Simulation summary

r²SCAN run on MoMn4SiB2 (space group I4/mcm) finished: volume = 11.3 A^3/atom
r²SCAN run on Mn2OSe (space group P-4m2) finished: volume = 17.1 A^3/atom
r2SCAN+rVV10 run on PoTeSe (space group R3m) finished: volume = 32.9 A^3/atom
r2SCAN+rVV10 run on Cs3Mo2I9 (space group P-3m1) finished: volume = 40.4 A^3/atom; vs experimental value: Cs3Mo2I9 (P63/mmc): volume = 40.18 Å³/atom (diffraction)